r2SCAN+rVV10 predicts that the (201̄) face of Cs₂GeSe₃ (space group C2/m) (outermost layer Cs, subsurface Se, from the bulk band edges) has a conduction band minimum below the vacuum level of 2.31 eV.

r²SCAN gives the (101̄1) face of Zr₆ON (space group R3̄) (outermost layer half a plane of O, subsurface Zr) an electron work function of 3.36 eV.

HSE gives the (011̄5) face of LuCuO₂ (space group R3̄m) (outermost layer half a plane of Cu, subsurface LuO₂, from the bulk band edges) a conduction band minimum below the vacuum level of 1.29 eV.

r²SCAN predicts that the (100) face of Pt₅InSi (space group P4/mmm) (outermost layer half a plane of Pt₂In, subsurface Pt₃Si) has a displacement of surface platinum atoms away from the middle of the slab of -0.22 angstrom and a displacement of surface indium atoms away from the middle of the slab of -0.08 angstrom.

r2SCAN+rVV10 with HSE06 band edges gives a S-site vacancy (V(S)) in TlNdS₂ (space group R3̄m) (remark: 4f levels left out) a trap level E_t − E_v (+2/+1) of 0.95 eV, a trap depth E_c − E_t (+2/+1) of 1.21 eV, a trap level E_t − E_v (+1/0) of 1.34 eV and a trap depth E_c − E_t (+1/0) of 0.82 eV.

r2SCAN with HSE06 band edges predicts that O at the P position (O(P)) in AlSiP₃ (space group Pnma) (site 4c at 0.11 0.25 0.09, in the growth that favours it most) has a formation energy (charge +1, Fermi level at VBM) of 1.71 eV, a formation energy (charge 0, Fermi level at VBM) of 2.56 eV and a formation energy (charge -1, Fermi level at VBM) of 3.63 eV.

r2SCAN with HSE06 band edges gives an O-site vacancy (V(O)) in Li₂Pt(IO₃)₆ (space group P3) (site 3d at 0.22 0.12 0.22, in equilibrium with the phases into which the crystal would decompose) (remark: further charges may be stable) a defect formation energy E^f for a mid-gap Fermi level of 1.46 eV.

r²SCAN predicts that Ge on Si's site next to O on C's site in 4H-SiC (space group P63mc) has a lowest energy found relative to the nearest-neighbour configuration for defects 3.61 Å apart in charge state +2 of 0.10 eV and a lowest energy found relative to the nearest-neighbour configuration for defects 3.62 Å apart in charge state +2 of 0.11 eV.

r2SCAN+U gives the (130) face of CaFe₄O₆ (space group Cmcm) (outermost layer half a plane of CaO, subsurface O) a calculated band gap at the surface of 1.00 eV.

r²SCAN predicts that the (0001) face of CaMgPt₂Si₂ (space group P3̄m1) (outermost layer PtSi, subsurface Mg) has an electron work function of 5.03 eV.

r²SCAN gives the (100) face of Zr₃SnO₈ (space group P4̄3m) (outermost layer 2 O, subsurface ZrSn, from the bulk band edges) an ionization energy of 7.87 eV.

r2SCAN+rVV10 gives the (011) face of BaLaAgTe₃ (space group Cmcm) (outermost layer Ag, subsurface Te) an E_surf of 0.51 J m⁻².

r²SCAN predicts that the (010) face of BaSn₂O₃ (space group C2/c) (outermost layer 2 Sn, subsurface 2 O) has a displacement of surface tin atoms away from the middle of the slab of 0.21 angstrom.

r²SCAN predicts that Al₂Ge₂O₇ (space group C2/c) has a cell volume per atom of 11.5 Å³/atom. In experiments on Al2Ge2O7 (C2/c), the volume is 11.39 Å³/atom (diffraction).

r2SCAN with HSE06 band edges gives Ni at the Mg position (Ni(Mg)) in Bi₂MgO₄ (space group C2/m) an emission FWHM at 300 K for electron capture in charge state +1 of 0.64 eV.

r²SCAN gives the (011) face of RuIr₃O₈ (space group Immm) (outermost layer 2 O, subsurface 2 Ir) an electron work function of 6.03 eV.